Q: What does SevenNet-0 (machine-learned potential) give for CdPd6Au [P4/mmm] (remark: without LO-TO splitting)?
A: The maximum zone-center phonon frequency (no LO-TO splitting) is 159 cm-1.

Q: What does CHGNet 0.3.0 (machine-learned potential) give for Ga2PAs [P3m1] (at 3 GPa) (remark: without LO-TO splitting)?
A: The maximum zone-center phonon frequency (no LO-TO splitting) is 291 cm-1.

Q: What does DFT (LDA) give for InGaPAs [P3m1] (+1.2% biaxial strain in the (0001) plane) (remark: without LO-TO splitting)?
A: The maximum zone-center phonon frequency (no LO-TO splitting) is 324 cm-1.

Experimentally, NaO4I (I41/a) has a highest zone-centre phonon of 847.3 cm⁻¹ (powder, 293 K, Raman).
Q: What does PW91 give for NaO4I [I41/a] (remark: without LO-TO splitting)?
A: The maximum zone-center phonon frequency (no LO-TO splitting) is 720 cm-1.

Experimentally, LiCl (Fm-3m) has a highest zone-centre phonon of 201 cm⁻¹ (film, far-infrared transmission).
Q: What does r2SCAN+D3(BJ) give for B1 LiCl (+1% biaxial strain in the (001) plane) (remark: doubtful; without LO-TO splitting)?
A: The maximum zone-center phonon frequency (no LO-TO splitting) is 265 cm-1.

Task: estimate the DFT-PBEsol result for Cd4SSeTe2 [Pm] (-3% biaxial strain in the (001) plane) (remark: without LO-TO splitting).
Answer: maximum zone-center phonon frequency (no LO-TO splitting) 269 cm-1

Task: estimate the DFT-PBEsol result for Ga5AlAs6 [Cm] (remark: without LO-TO splitting).
Answer: maximum zone-center phonon frequency (no LO-TO splitting) 359 cm-1

Task: estimate the PBE+D3(BJ) result for ZrTiCl8 [P2] (on the lattice of HfZrCl8) (remark: without LO-TO splitting).
Answer: maximum zone-center phonon frequency (no LO-TO splitting) 437 cm-1

Q: What does GFN1-xTB (tight binding) give for InGa5P5Sb [P3m1] (remark: without LO-TO splitting)?
A: The maximum zone-center phonon frequency (no LO-TO splitting) is 365 cm-1.

Q: What does PET-MAD-S 1.6 (machine-learned potential) give for YSc4N5 [R-3m] (remark: without LO-TO splitting)?
A: The maximum zone-center phonon frequency (no LO-TO splitting) is 646 cm-1.

Q: What does EAM (force field) give for Fe2Co3Pt3 [P-4m2] (remark: without LO-TO splitting)?
A: The maximum zone-center phonon frequency (no LO-TO splitting) is 259 cm-1.

Task: estimate the PET-MAD-S 1.6 (machine-learned potential) result for Li9Ge4 [P63/mmc] (remark: without LO-TO splitting).
Answer: maximum zone-center phonon frequency (no LO-TO splitting) 422 cm-1

Q: What does DFT-PBE give for a two-dimensional (2D) nanosheet of MoTe2 (+0.5% biaxial strain in its plane) (remark: without LO-TO splitting)?
A: The maximum zone-center phonon frequency (no LO-TO splitting) is 282 cm-1.

Task: estimate the DFT (LDA) result for GeSi2 [I-4m2] (-1% biaxial strain in the (001) plane) (remark: without LO-TO splitting).
Answer: maximum zone-center phonon frequency (no LO-TO splitting) 487 cm-1

Q: What does PET-OMat-S+D3(BJ) (machine-learned potential) give for HfSSe [C2/m] (+3.6% shear strain between [010] and [100]) (remark: without LO-TO splitting)?
A: The maximum zone-center phonon frequency (no LO-TO splitting) is 309 cm-1.

Task: estimate the PET-OMAD-S (machine-learned potential) result for CaCd2P2 [P-3m1] (remark: without LO-TO splitting).
Answer: maximum zone-center phonon frequency (no LO-TO splitting) 249 cm-1

Q: What does PET-MAD-S 1.6+D3(BJ) (machine-learned potential) give for ordered HgS0.5Se0.5 [P-4m2] (remark: without LO-TO splitting)?
A: The maximum zone-center phonon frequency (no LO-TO splitting) is 224 cm-1.

Q: What does SevenNet-l3i5 (machine-learned potential) give for MgLu2TiO6 [P4/mmm] (remark: without LO-TO splitting)?
A: The maximum zone-center phonon frequency (no LO-TO splitting) is 849 cm-1.

In the lab, unstrained Bi2Se3 (R-3m) shows a highest zone-centre phonon of 180 cm⁻¹ (bulk A1g(2) mode, cooled in He-flow cryostat, Raman scattering).
Task: estimate the DFT (LDA) result for rhombohedral Bi2Se3 [R-3m] (+2% biaxial strain in the (0001) plane) (remark: without LO-TO splitting).
Answer: maximum zone-center phonon frequency (no LO-TO splitting) 174 cm-1

Task: estimate the DFT-PBEsol result for a two-dimensional (2D) nanosheet of NbSSe (remark: without LO-TO splitting).
Answer: maximum zone-center phonon frequency (no LO-TO splitting) 373 cm-1

Task: estimate the DFT-PBEsol result for Li2TiO3 [Immm] (+2.25% shear strain between [001] and [100]) (remark: without LO-TO splitting).
Answer: maximum zone-center phonon frequency (no LO-TO splitting) 619 cm-1

When unstrained CdTe (F-43m) is measured, the highest zone-centre phonon is 141 cm⁻¹ (Raman scattering).
Q: What does Stillinger-Weber (force field) give for zinc-blende CdTe [F-43m] (+1.5% biaxial strain in the (001) plane, other dimensions held) (remark: without LO-TO splitting)?
A: The maximum zone-center phonon frequency (no LO-TO splitting) is 166 cm-1.

Task: estimate the PBE+D3(BJ) result for Na6AsBi [P-6m2] (remark: without LO-TO splitting).
Answer: maximum zone-center phonon frequency (no LO-TO splitting) 220 cm-1

Q: What does DFT-PBE give for cubic perovskite LaAlO3 (remark: without LO-TO splitting)?
A: The maximum zone-center phonon frequency (no LO-TO splitting) is 654 cm-1.

Q: What does PET-MAD-S 1.6 (machine-learned potential) give for HfTi2N3 [P-3m1] (remark: without LO-TO splitting)?
A: The maximum zone-center phonon frequency (no LO-TO splitting) is 561 cm-1.

Task: estimate the revPBE result for rock salt VH (remark: without LO-TO splitting).
Answer: maximum zone-center phonon frequency (no LO-TO splitting) 980 cm-1

Measurements on unstrained Cu2O (cuprite, Pn-3m) find a highest zone-centre phonon of 605 cm⁻¹ (single crystal, infrared reflectance with Kramers-Kronig transformation).
Task: estimate the SevenNet-0+D3(BJ) (machine-learned potential) result for Cu2O [Pn-3m] (-1.2% biaxial strain in the (111) plane) (remark: without LO-TO splitting).
Answer: maximum zone-center phonon frequency (no LO-TO splitting) 626 cm-1

Experimentally, GeSe (gamma, hexagonal layered, P63mc) has a highest zone-centre phonon of 269 cm⁻¹ (Raman spectroscopy).
Q: What does PET-OMAD-S (machine-learned potential) give for rhombohedral GeSe [R3m] (remark: without LO-TO splitting)?
A: The maximum zone-center phonon frequency (no LO-TO splitting) is 143 cm-1.

Q: What does DFT (LDA) give for Ni2NBr [P3m1] (remark: without LO-TO splitting)?
A: The maximum zone-center phonon frequency (no LO-TO splitting) is 681 cm-1.

Q: What does EAM (force field) give for Co2PtPdNi4 [Pmmm] (remark: without LO-TO splitting)?
A: The maximum zone-center phonon frequency (no LO-TO splitting) is 282 cm-1.

Q: What does DFT (LDA) give for CuAu-ordered GaSb0.5As0.5 (+1.12% shear strain between [110] and [001]) (remark: without LO-TO splitting)?
A: The maximum zone-center phonon frequency (no LO-TO splitting) is 246 cm-1.

In the lab, unstrained BaSe (Fm-3m) shows a highest zone-centre phonon of 100 cm⁻¹ (infrared reflection TO mode).
Task: estimate the DFT-PBEsol result for rock-salt BaSe [Fm-3m] (+1.2% uniaxial strain along [111]) (remark: without LO-TO splitting).
Answer: maximum zone-center phonon frequency (no LO-TO splitting) 107 cm-1